Simulation summary

Formula & Space group & Functional & Result & experiment \\
\hline
cubic lanthanum platinum antimonide (LaPtSb) & F-43m & r2SCAN+rVV10 & bulk modulus 96 GPa & - \\
tetragonal intermetallic CaZrNbIr₂ & I-4m2 & r²SCAN & mean Bader charge (Ca) 1.41 e; mean Bader charge (Zr) 1.53 e; mean Bader charge (Nb) 1.08 e; mean Bader charge (Ir) -2.01 e & - \\
monoclinic BrCu₃F₄ & C2/c & r²SCAN & site moments (Br) 0.08 μB & - \\
cubic intermetallic NdMg₂Ag & Fm-3m & r²SCAN & wavelength (dip in reflectance) 630 nm; reflectance (dip in reflectance) 43 % & - \\
orthorhombic intermetallic PtAu₅ & Cmmm & r²SCAN & states at Fermi level with spin-orbit coupling 0.33 per eV per atom & - \\
Zr2GaC & R-3m & r²SCAN & bulk modulus 134 GPa & - \\
orthorhombic Cu₃MnS₂Te₂ & Cmm2 & r²SCAN & magnetisation 0.13 T; spin polarisation at Fermi level 77 % & - \\
C8H5F & P21 & r2SCAN+rVV10 & hole mass (at 8° from [101]) 8.4 m_e; hole mass (along b) 20 m_e; hole mass (at 10° from [10−1]) 31 m_e & - \\
orthorhombic barium palladium phosphide (Ba₃Pd₂P₂) & Immm & r2SCAN+rVV10 & permittivity at 633 nm (ε1) 10; permittivity at 633 nm (ε2) 11 & - \\
rhombohedral rubidium lithium yttrium bromide (RbLi₂YBr₆) & R3 & r2SCAN+rVV10 & energy above hull 44 meV/atom; cohesive energy 3.66 eV/atom; density 3.78 g/cm³ & - \\
trigonal intermetallic YMgAu₂Al₂ & P-3m1 & r²SCAN & states at Fermi level with spin-orbit coupling 0.45 per eV per atom & - \\
tetragonal barium manganese iron phosphide (BaMnFeP₂) & I-4m2 & r²SCAN & log moment slope with log volume 0.74; hydrostatic bulk modulus 57.3 GPa & - \\
cubic intermetallic Mn₃Sn & Pm-3n & r²SCAN & electrons per atom (filled shells, Mn 3d) 5.7; band centre from the Fermi level (filled shells, Mn 3d) -2.95 eV; electrons per atom (filled shells, Sn 5s) 1.5; band centre from the Fermi level (filled shells, Sn 5s) -8.44 eV; electrons per atom (filled shells, Sn 5p) 3.6; band centre from the Fermi level (filled shells, Sn 5p) -3.55 eV & - \\
cubic magnesium nickel arsenide (Mg₆Ni₁₆As₇) & Fm-3m & r²SCAN & interband ε2 (0.5 eV) 101; interband ε2 (0.75 eV) 47; interband ε2 (1 eV) 32; interband ε2 (1.25 eV) 24; interband ε2 (1.5 eV) 16; interband ε2 (2 eV) 16 & - \\
monoclinic AgPS₃ & C2/m & r²SCAN & volume 22.3 Å³ per atom & volume 21.13 Å³/atom (diffraction) \\
orthorhombic ordered Ta₀.₅Nb₀.₅Pd₃ & Pmm2 & r²SCAN & field gradient Vzz (Ta) 12.5 ×10²¹ V/m²; field gradient's asymmetry (Ta) 0.11; quadrupole coupling size (Ta) 955 MHz; highest NQR line (Ta) 204 MHz; field gradient Vzz (Nb) 5.41 ×10²¹ V/m²; field gradient's asymmetry (Nb) 0.13 & - \\